Calculations on Mg substituting for Li (site 1 of 2) in β-Li3PO4 [Pmn21] (1 in 12) with DFT (PBE) yield a cell parameter a of 6.289 Å, a b-axis length of 5.339 Å, a lattice parameter c of 4.913 Å, a mean dopant–neighbour distance over the 4 closest atoms of 2.083 Å and a lattice volume change on a per-atom basis of 3.857 %.

Calculations on Na2Pt [Cmcm, orthorhombic] (+1.5% biaxial strain in the (10-10) plane) with DFT (PBE) yield a cell parameter a of 5.014 Å and a lattice parameter c of 6.226 Å.

With DFT-LDA, we obtain for a N-on-O substitution (N_O) (next to 2 Ta) in TaNbO5 [Pmn2_1, orthorhombic] (N doping level: 10%) a cell parameter a of 3.816 Å, a b-axis length of 3.880 Å, a lattice parameter c of 12.94 Å, a mean dopant–neighbour distance over the 2 closest atoms of 1.965 Å and a lattice volume change on a per-atom basis of 0.739 %.

With DFT (PBE), we obtain for Ta2O5 [Cmmm, orthorhombic] a cell parameter a of 3.871 Å, a b-axis length of 13.15 Å and a lattice parameter c of 3.891 Å.

Calculations on a Ta-on-W substitution (Ta_W) in Nb3W [Fm-3m, cubic] (on 1 of 8 sublattice sites) with DFT (PBE) yield a cell parameter a of 6.550 Å, a mean dopant–neighbour distance over the 8 closest atoms of 2.869 Å and a lattice volume change on a per-atom basis of 0.468 %.

Calculations on As substituting for Si (site 3 of 4) in Ge2Si [P3m1] (1 in 12) with DFT (PBEsol) yield a cell parameter a of 3.978 Å, a lattice parameter c of 19.39 Å, a mean dopant–neighbour distance over the 4 closest atoms of 2.508 Å and a lattice volume change on a per-atom basis of 1.022 %.

Calculations on Au3Ag2 [Immm] with DFT (PBEsol) yield a cell parameter a of 2.854 Å, a b-axis length of 4.091 Å, a lattice parameter c of 14.40 Å, a density ρ of 15.93 g cm⁻³, an average nearest-neighbor distance ⟨d_NN⟩ of 2.854 Å and a minimum interatomic distance of 2.854 Å.

With DFT (PBEsol), we obtain for SnSi3C4 [P3m1] a cell parameter a of 3.199 Å, a lattice parameter c of 10.54 Å, a density ρ of 4.465 g cm⁻³, an average nearest-neighbor distance ⟨d_NN⟩ of 1.907 Å and a minimum interatomic distance of 1.844 Å.

With r2SCAN meta-GGA, we obtain for a B-on-N substitution (B_N) in osbornite (TiN) (on 1 of 16 sublattice sites) a cell parameter a of 4.254 Å, a mean dopant–neighbour distance over the 6 closest atoms of 2.127 Å and a lattice volume change on a per-atom basis of 1.030 %.

Calculations on TiTaAl2 [C2/m, monoclinic] with r2SCAN meta-GGA yield a cell parameter a of 11.91 Å, a b-axis length of 3.996 Å and a lattice parameter c of 9.103 Å.

With DFT (PBEsol), we obtain for a Zn-on-Ga substitution (Zn_Ga) (next to 4 P) in Ga2Al3NP4 [Cm, monoclinic] (on 1 of 6 sublattice sites) a cell parameter a of 12.34 Å, a b-axis length of 3.633 Å, a lattice parameter c of 9.158 Å, a mean dopant–neighbour distance over the 4 closest atoms of 2.315 Å and a lattice volume change on a per-atom basis of -0.384 %.

Calculations on La3PTe2 [I4/mmm] with DFT (PBEsol) yield a cell parameter a of 4.415 Å, a lattice parameter c of 18.86 Å, a density ρ of 6.348 g cm⁻³, an average nearest-neighbor distance ⟨d_NN⟩ of 2.998 Å and a minimum interatomic distance of 2.858 Å.

Calculations on PtPdGeSi [Pm, monoclinic] with r2SCAN meta-GGA yield a cell parameter a of 5.672 Å, a b-axis length of 3.599 Å, a lattice parameter c of 6.134 Å and a conventional unit-cell parameter β of 90.13 °.

Calculations on face-centered cubic Pt with DFT (PBE) yield a cell parameter a of 3.969 Å. As measured, Pt (Fm-3m) has a = 3.924 Å (fcc).

Calculations on C substituting for Si in diamond cubic Si [Fd-3m] (3.12% C) with DFT (PBE) yield a cell parameter a of 5.397 Å, a mean dopant–neighbour distance over the 4 closest atoms of 2.003 Å and a lattice volume change on a per-atom basis of -3.895 %.

With DFT (PBE), we obtain for TaSi2 [Fddd, orthorhombic] a cell parameter a of 4.801 Å, a b-axis length of 8.535 Å and a lattice parameter c of 8.661 Å.

Calculations on Rh [Cmcm] with DFT (PBE) yield a cell parameter a of 2.722 Å, a b-axis length of 4.717 Å, a lattice parameter c of 4.389 Å, a density ρ of 12.13 g cm⁻³, an average nearest-neighbor distance ⟨d_NN⟩ of 2.699 Å and a mean separation ⟨d⟩ between rhodium and its 12 closest neighbors of 2.711 Å. Measurements on Rh (Fm-3m) find a density of 12.44 g/cm³ (at STP).

With DFT (PBE), we obtain for P substituting for B in AlB2-type TaB2 [P6/mmm] (under +0.75% of biaxial strain in the (0001) plane, 12.5% P) a cell parameter a of 3.121 Å, a lattice parameter c of 3.471 Å, a mean dopant–neighbour distance over the 3 closest atoms of 1.907 Å and a lattice volume change on a per-atom basis of 5.023 %.

With PBE+D3(BJ), we obtain for a P-on-S substitution (P_S) in TaWSSe3 [P3m1, trigonal] (on 1 of 4 sublattice sites) a cell parameter a of 3.326 Å, a lattice parameter c of 12.49 Å, a mean dopant–neighbour distance over the 3 closest atoms of 2.442 Å and a lattice volume change on a per-atom basis of -0.012 %.

Calculations on InSn [I-4m2] with DFT (PBEsol) yield a cell parameter a of 5.803 Å, a lattice parameter c of 3.145 Å, a density ρ of 7.322 g cm⁻³, an average nearest-neighbor distance ⟨d_NN⟩ of 3.006 Å and a mean separation ⟨d⟩ between tin and its 6 closest neighbors of 3.053 Å.

Calculations on Ga6AsSb5 [Cm, monoclinic] with r2SCAN meta-GGA yield a cell parameter a of 15.92 Å, a b-axis length of 4.267 Å and a lattice parameter c of 10.21 Å.

Calculations on InAlZnO4 [R3m, rhombohedral] with DFT (PBE) yield a cell parameter a of 3.292 Å, a lattice parameter c of 25.92 Å, a density ρ of 5.552 g cm⁻³, an average nearest-neighbor distance ⟨d_NN⟩ of 1.968 Å and a minimum interatomic distance of 1.895 Å.

With DFT (PBEsol), we obtain for a Zn-on-In substitution (Zn_In) in InP [I-4m2, tetragonal] (biaxial ε_∥ = +2% on (001), doping level 1/16) a cell parameter a of 4.233 Å, a lattice parameter c of 5.676 Å, a mean dopant–neighbour distance over the 4 closest atoms of 2.397 Å and a lattice volume change on a per-atom basis of -1.313 %.

With DFT (PBEsol), we obtain for Sb substituting for Mn (site 2 of 2) in Ca2Mn3O8 [C2/m] (1 in 6) a cell parameter a of 10.99 Å, a b-axis length of 5.948 Å, a lattice parameter c of 4.948 Å, a mean dopant–neighbour distance over the 6 closest atoms of 2.030 Å and a lattice volume change on a per-atom basis of 3.235 %.